Q: What does DFT (r2SCAN) give for MoReS2Te2 [Imm2] (+2.4% biaxial strain in the (001) plane)?
A: The lattice constant a is 7.192 angstrom, the b-axis lattice constant is 7.523 angstrom, the unit cell dimension c is 9.972 angstrom, the density ρ is 7.405 g/cc, the average nearest-neighbor distance ⟨dNN⟩ is 2.499 angstrom and the shortest bond length from Re to its first coordination sphere is 2.343 angstrom.

Q: What does DFT (r2SCAN) give for W2GeSi3 [I41md] (ε_[001] = -1%, uniaxial)?
A: The lattice constant a is 4.595 angstrom, the unit cell dimension c is 15.62 angstrom, the density ρ is 10.56 g/cc, the average nearest-neighbor distance ⟨dNN⟩ is 2.581 angstrom, the shortest bond length from Si to its first coordination sphere is 2.546 angstrom and the longest center-to-vertex distance in the Si coordination polyhedron is 2.670 angstrom.

In experiments on BaBiO3 (perovskite, C2/m), a = 4.354 Å (pseudo-cubic cell parameter of monoclinic crystal, powder x-ray diffraction, on the paper's own axes). In experiments on unstrained BaBiO3 (orthorhombic), the density is 7.88 g/cm³.
Task: estimate the DFT (r2SCAN) result for monoclinic BaBiO3 [C2/m] (+0.5% uniaxial strain along [010]).
Answer: lattice constant a 10.63 angstrom, b-axis lattice constant 6.181 angstrom, unit cell dimension c 6.196 angstrom, density ρ 7.885 g/cc, average nearest-neighbor distance ⟨dNN⟩ 2.259 angstrom and shortest bond length from Bi to its first coordination sphere 2.128 angstrom

Task: estimate the DFT (r2SCAN) result for MgScS2I [I-4m2] (-1.5% isotropic strain within the (001) plane).
Answer: lattice constant a 4.205 angstrom, unit cell dimension c 14.98 angstrom, density ρ 3.265 g/cc, average nearest-neighbor distance ⟨dNN⟩ 2.562 angstrom, shortest bond length from S to its first coordination sphere 2.456 angstrom and longest center-to-vertex distance in the S coordination polyhedron 2.465 angstrom

Task: estimate the DFT-PBEsol result for TlGaSeTe [P4mm] (under 4 GPa).
Answer: lattice constant a 3.420 angstrom, density ρ 8.728 g/cc, average nearest-neighbor distance ⟨dNN⟩ 2.971 angstrom and relative volume variation -9.756 %

Task: estimate the DFT-PBEsol result for RuCoNiSi6 [P3m1] (ε_[1-100] = -2%, uniaxial).
Answer: lattice constant a 3.773 angstrom, unit cell dimension c 9.574 angstrom, density ρ 5.372 g/cc, average nearest-neighbor distance ⟨dNN⟩ 2.304 angstrom, shortest bond length from Co to its first coordination sphere 2.257 angstrom and longest center-to-vertex distance in the Co coordination polyhedron 2.343 angstrom

Task: estimate the DFT-PBEsol result for BaSrZn2O2S2 [Amm2].
Answer: lattice constant a 5.952 angstrom, b-axis lattice constant 3.852 angstrom, unit cell dimension c 12.56 angstrom, density ρ 5.211 g/cc, average nearest-neighbor distance ⟨dNN⟩ 2.246 angstrom and shortest bond length from O to its first coordination sphere 1.967 angstrom

When SnS (Pnma) is measured, a = 11.4, b = 4.091, c = 4.21 Å (diffraction, on the paper's own axes). When unstrained SnS (orthorhombic, Pnma) is measured, the density is 5.22 g/cm³ (298 K).
Task: estimate the DFT-PBEsol result for SnS [Pnma] (+3% isotropic strain within the (100) plane).
Answer: lattice constant a 10.89 angstrom, b-axis lattice constant 4.106 angstrom, unit cell dimension c 4.354 angstrom, density ρ 5.143 g/cc, average nearest-neighbor distance ⟨dNN⟩ 2.633 angstrom and shortest bond length from S to its first coordination sphere 2.633 angstrom

Task: estimate the DFT (r2SCAN) result for TiTa2Nb2Ru5 [P4/mmm].
Answer: lattice constant a 3.063 angstrom, unit cell dimension c 16.59 angstrom, density ρ 11.75 g/cc, average nearest-neighbor distance ⟨dNN⟩ 2.690 angstrom, shortest bond length from Ru to its first coordination sphere 2.659 angstrom and longest center-to-vertex distance in the Ru coordination polyhedron 3.209 angstrom

Task: estimate the DFT-PBEsol result for GeHf2O6 [C222] (under 1 GPa).
Answer: lattice constant a 5.964 angstrom, b-axis lattice constant 10.01 angstrom, unit cell dimension c 6.461 angstrom, density ρ 4.527 g/cc, average nearest-neighbor distance ⟨dNN⟩ 1.821 angstrom and shortest bond length from O to its first coordination sphere 1.737 angstrom

Q: What does DFT-PBE give for Pr3Ni4Pb4 [Immm]?
A: The lattice constant a is 4.642 angstrom, the b-axis lattice constant is 7.163 angstrom and the unit cell dimension c is 14.91 angstrom.

Measurements on SiC (R3m) find a = 3.073 Å (15R) and a density of 3.21 g/cm³ (15R).
Q: What does DFT-PBEsol give for 15R-SiC [R3m]?
A: The lattice constant a is 3.076 angstrom, the unit cell dimension c is 37.75 angstrom, the density ρ is 3.228 g/cc, the average nearest-neighbor distance ⟨dNN⟩ is 1.884 angstrom and the shortest Si–X distance (X any atom) is 1.883 angstrom.

Q: What does DFT-PBE give for HfTiGe2Si2 [F222]?
A: The lattice constant a is 5.044 angstrom, the b-axis lattice constant is 8.627 angstrom, the unit cell dimension c is 8.914 angstrom, the density ρ is 7.325 g/cc, the average nearest-neighbor distance ⟨dNN⟩ is 2.649 angstrom and the shortest bond length from Hf to its first coordination sphere is 2.674 angstrom.

Task: estimate the DFT (r2SCAN) result for HfWMo2N4 [C2/m] (+3% biaxial strain in the (001) plane).
Answer: lattice constant a 12.85 angstrom, b-axis lattice constant 3.011 angstrom, unit cell dimension c 4.962 angstrom, density ρ 11.59 g/cc, average nearest-neighbor distance ⟨dNN⟩ 2.208 angstrom and shortest bond length from W to its first coordination sphere 2.218 angstrom

Task: estimate the DFT-PBE result for Y3TaO7 [Cmcm].
Answer: lattice constant a 7.454 angstrom, b-axis lattice constant 10.55 angstrom, unit cell dimension c 7.511 angstrom, density ρ 6.295 g/cc, average nearest-neighbor distance ⟨dNN⟩ 2.104 angstrom and shortest bond length from Y to its first coordination sphere 2.202 angstrom

Q: What does DFT-PBEsol give for GaAlO3 [R32] (+1% isotropic strain within the (0001) plane)?
A: The lattice constant a is 4.943 angstrom, the unit cell dimension c is 13.15 angstrom, the density ρ is 5.183 g/cc, the average nearest-neighbor distance ⟨dNN⟩ is 1.908 angstrom, the shortest bond length from Al to its first coordination sphere is 1.884 angstrom and the longest center-to-vertex distance in the Al coordination polyhedron is 1.989 angstrom.

Task: estimate the PBE+U result for V3MoCu2O8 [C2/m].
Answer: lattice constant a 10.59 angstrom, b-axis lattice constant 6.045 angstrom, unit cell dimension c 6.114 angstrom and angle between the a and c axes of the conventional cell 125.0 degrees

Q: What does DFT (r2SCAN) give for Sc2InN3 [P-3m1]?
A: The lattice constant a is 3.232 angstrom, the unit cell dimension c is 7.820 angstrom, the density ρ is 5.791 g/cc, the average nearest-neighbor distance ⟨dNN⟩ is 2.260 angstrom, the shortest bond length from Sc to its first coordination sphere is 2.244 angstrom and the longest center-to-vertex distance in the Sc coordination polyhedron is 2.272 angstrom.

Q: What does DFT (LDA) give for Bi4S3Te3 [Immm] (under 2 GPa)?
A: The lattice constant a is 3.781 angstrom, the b-axis lattice constant is 5.981 angstrom, the unit cell dimension c is 23.20 angstrom, the density ρ is 8.326 g/cc, the average nearest-neighbor distance ⟨dNN⟩ is 2.878 angstrom and the d_avg (Bi site to first-shell neighbours) is 2.948 angstrom.

Q: What does DFT-PBE give for PdAg3 [I4/mmm] (ε_[001] = +1.5%, uniaxial)?
A: The lattice constant a is 4.095 angstrom, the unit cell dimension c is 8.178 angstrom, the density ρ is 10.41 g/cc, the average nearest-neighbor distance ⟨dNN⟩ is 2.894 angstrom, the shortest bond length from Ag to its first coordination sphere is 2.894 angstrom and the longest center-to-vertex distance in the Ag coordination polyhedron is 2.896 angstrom.

Task: estimate the DFT-PBEsol result for W2Mo3N5 [P-6m2] (-1.6% biaxial strain in the (0001) plane).
Answer: lattice constant a 2.800 angstrom, unit cell dimension c 14.41 angstrom, density ρ 12.31 g/cc, average nearest-neighbor distance ⟨dNN⟩ 2.152 angstrom, shortest bond length from N to its first coordination sphere 2.140 angstrom and longest center-to-vertex distance in the N coordination polyhedron 2.199 angstrom

Task: estimate the DFT (r2SCAN) result for GeCSi6 [R3] (-2% isotropic strain within the (0001) plane).
Answer: lattice constant a 8.739 angstrom, unit cell dimension c 5.692 angstrom, density ρ 3.350 g/cc, average nearest-neighbor distance ⟨dNN⟩ 2.112 angstrom, shortest bond length from C to its first coordination sphere 1.984 angstrom and longest center-to-vertex distance in the C coordination polyhedron 2.087 angstrom

Task: estimate the DFT-PBEsol result for Ti4CN3 [Pmmm].
Answer: lattice constant a 2.989 angstrom, b-axis lattice constant 4.218 angstrom, unit cell dimension c 5.987 angstrom, density ρ 5.401 g/cc, average nearest-neighbor distance ⟨dNN⟩ 2.106 angstrom and shortest bond length from Ti to its first coordination sphere 2.104 angstrom

Q: What does DFT-PBEsol give for TiVO4 [I41md]?
A: The lattice constant a is 6.444 angstrom, the unit cell dimension c is 5.803 angstrom, the density ρ is 4.488 g/cc and the average nearest-neighbor distance ⟨dNN⟩ is 1.855 angstrom.